Calculated properties

Task: estimate the evGW0@r2SCAN result for monoclinic C3HClTe3 (P2_1/c, no. 14).
Answer: computed bandgap 1.95 eV

Task: estimate the LDA result for ilmenite-type ZnGeO3 (R-3) (+2.25% shear strain between [0001] and [1-100]) (remark: doubtful).
Answer: hole effective mass (harmonic mean over directions) 2.396 m_e

Task: estimate the PBEsol result for PtCo3 (Pm-3m).
Answer: unit cell dimension a 3.605 Å, theoretical density 13.18 g/cm^3, average nearest-neighbour interatomic distance 2.549 Å, shortest Pt–neighbor distance in the first coordination shell 2.549 Å and distance from Pt to its farthest first-shell neighbor 2.549 Å
As measured, PtCo3 (Pm-3m) has a = 3.664 Å.

Q: What does r2SCAN give for orthorhombic Ni3AgCuGa3 (Pmm2, no. 25) (+0.75% biaxial strain in the (100) plane)?
A: The unit cell dimension a is 2.713 Å, the lattice constant b is 7.418 Å, the lattice parameter c is 5.203 Å, the theoretical density is 8.829 g/cm^3, the average nearest-neighbour interatomic distance is 2.462 Å and the shortest Ga–neighbor distance in the first coordination shell is 2.436 Å.

Task: estimate the rVV10 result for tetragonal GeBr4 (I-42m, no. 121) (remark: doubtful).
Answer: average electron effective mass 0.61 m_e

Q: What does LDA give for hexagonal Ti3Cu2In3 (P-62m, no. 189) (+1.6% biaxial strain in the (0001) plane)?
A: The density of states within about 0.2 eV of the Fermi energy is 0.849 states/eV per atom and the maximum spin magnetic moment on a single atom is 0.000 Bohr magnetons.

Q: What does PBEsol give for tetragonal V3Fe4 (I4/mmm, no. 139) (-1% biaxial strain in the (001) plane) (remark: doubtful)?
A: The cell volume per atom is 11.5 Å³/atom.

Task: estimate the BEEF-vdW result for orthorhombic Cu2ZnGeTe3Se (Amm2, no. 38) (Cm order with 42% unlike pairs) (remark: doubtful: it includes the strain energy of another functional's geometry).
Answer: formation energy per atom -0.20 eV atom⁻¹

Task: estimate the r2SCAN result for monoclinic Ag2AuSb4 (C2/m, no. 12) (-0.5% biaxial strain in the (001) plane).
Answer: cell volume per atom 25.0 Å³/atom

Q: What does PET-OMat-S (machine-learned potential) give for orthorhombic Ti3CoPd2Ge3 (Amm2, no. 38)?
A: The G_H is 62.80 GPa, the Young's modulus E in the Hill approximation is 165.3 GPa, the Poisson's ratio ν_H in the Hill approximation is 0.316, the longitudinal wave velocity of the polycrystalline aggregate is 5.506 km/s, the isotropic aggregate V_S is 2.856 km/s and the Debye temperature Θ_D from the average sound velocity is 384.4 K.

Q: What does HSE12 give for monoclinic As2SO2 (C2, no. 5) (+4.5% biaxial strain in the (001) plane, other dimensions held)?
A: The computed bandgap is 3.94 eV.

Task: estimate the PBEsol+D3 result for HgCu4S5 (I-4).
Answer: density of states within about 0.2 eV of the Fermi energy 0.693 states/eV per atom

Q: What does LDA give for tetragonal ScSi2 (I4/mmm, no. 139)?
A: The formation energy per atom is -0.39 eV atom⁻¹.

Task: estimate the PBEsol result for monoclinic Hg3Pb2S2Te3 (Cm, no. 8).
Answer: hole effective mass (harmonic mean over directions) 0.455 m_e

Q: What does HISS give for orthorhombic In3As2Sb (Immm, no. 71) (+3% biaxial strain in the (001) plane)?
A: The computed bandgap is 0.00 eV.

Task: estimate the LDA result for Ge2SiC (R-3m) (at 1.5 GPa).
Answer: density of states within about 0.2 eV of the Fermi energy 0.203 states/eV per atom